Calculated properties

rock-salt SnTe (space group Fm-3m) by CHGNet 0.3.0 (machine-learned potential) => volume 33.0 Å³ per atom; vs observed: volume 31.45 Å³/atom (diffraction)
monoclinic InSnO2 (space group C2/m) by HSE => volume 15.7 Å³ per atom
cubic CaHe2ZrF6 (space group Fm-3m), point defect v_Zr (q = 0), 40-atom cell, from the pure elements by GGA-PBEsol (remark: doubtful: the cell's symmetry or starting geometry may have kept it from a lower structure) => formation energy 24.21 eV
(100)-oriented tetragonal YMn2B2 surface (space group I4/mmm), 6.9 Å film by r²SCAN (remark: doubtful) => work function 3.84 eV
TiIrGe (space group Pnma), (010) surface, 3.9 Å film by GGA-PBEsol => work function 4.54 eV
tetragonal ZrNbW4Cr2N4 (space group I4mm) by OFR2 (remark: doubtful: it includes the strain energy of another functional's geometry) => energy of mixing from NbW2CrN2 and ZrW2CrN2 in the P4mm structure 0.063 meV/atom
(0001)-oriented trigonal Sr2PtSn6 surface (space group P-3m1), 12.0 Å film by r2SCAN+SOC (remark: doubtful: the cells may differ in a second way, such as a distortion that only some of them made, so their differences needn't come from the stated change) => work function 4.32 eV
BaH4O2I2 (space group C2/c), Te substituting for I, 1 in 8 by DD-r2SCANH => calculated widest gap near the Fermi level 2.783 eV, calculated gap between filled and empty levels 2.638 eV, net spin moment of the cell 1 μB, largest spin moment on one atom 0.463 μB
Zr6PtIn (space group Pm-3), neutral In vacancy, 32-atom cell, from the pure elements by PET-OMat-S (machine-learned potential) => formation energy 3.34 eV
tetragonal ordered Mg0.5Cd2.5Y4Ag (space group I4/mmm) by PET-MAD-S 1.6 (machine-learned potential) => transverse speed of sound in a polycrystal 2.194 km/s, elastic Debye temperature 247.0 K
monoclinic MgZn2Se2S (space group Cm) by GGA-PBEsol => median energy of the optical transitions 5.626 eV
ZrSn4S2Se8 (space group P3m1), neutral Sn vacancy (site 3 of 4), 45-atom cell by HISS (remark: doubtful: the result may owe much to the strain of another method's geometry) => calculated gap between filled and empty levels 0.040 eV
monoclinic TlInSe (space group C2/m) by HSE (remark: doubtful: it includes the strain energy of another functional's geometry) => formation energy -0.38 eV per atom
HfNb2IrO8 (space group Cmmm) by PBEsol+DMFT => largest lasting moment of a d shell in the paramagnet 0.150 μB, largest instantaneous moment of a d shell 1.414 μB
Fe8N (space group I4/mmm) by r²SCAN => magnetic moment 2.34 μB per atom; vs observed: saturation moment per atom 2.7 μB (apparent average per Fe atom)
monoclinic Ni2AlB2 (space group P2/m) by r²SCAN => density of states within about 0.4 eV of the Fermi level 0.238 states/eV per atom
(100)-oriented tetragonal Hf2Rh2Au surface (space group P4/mbm), 11.0 Å film by r2SCAN+SOC => calculated band gap 0.00 eV
(0001)-oriented rhombohedral BaPb3 surface (space group R-3m), 14.3 Å film by HSE => work function 3.19 eV
trigonal TiTaGe (space group P31m), point defect Zr_Ti, 1 in 9 by AM05 (remark: doubtful: it includes the strain energy of another functional's geometry) => substitution energy 0.64 eV
monoclinic Sc4GeS2 (space group P2_1/m), point defect Pb_Ge, 1 in 4 by HSEsol => density of states within about 0.4 eV of the Fermi level 0.461 states/eV per atom
(110)-oriented orthorhombic La3FeC3 surface (space group Cmcm), 13.4 Å film by BLYP => magnetic moment 0.08 μB per atom
monoclinic Cd2HgC3N6 (space group C2/m) by HSE => mean distance from Cd to its 6 nearest neighbours 2.384 Å, mean distance from Hg to its 6 nearest neighbours 2.445 Å
vanadium diselenide, point defect I_Se in a sheet, 4.17% I by r²SCAN => height between the outermost atoms 3.581 Å, mean distance from the doped site to its 3 nearest neighbours 2.798 Å, change in area per atom 1.771 %
hexagonal Zr5In (space group P-62m), point defect Cd_In, 1 in 6 by MS-B86bl => density of states within about 0.4 eV of the Fermi level 0.990 states/eV per atom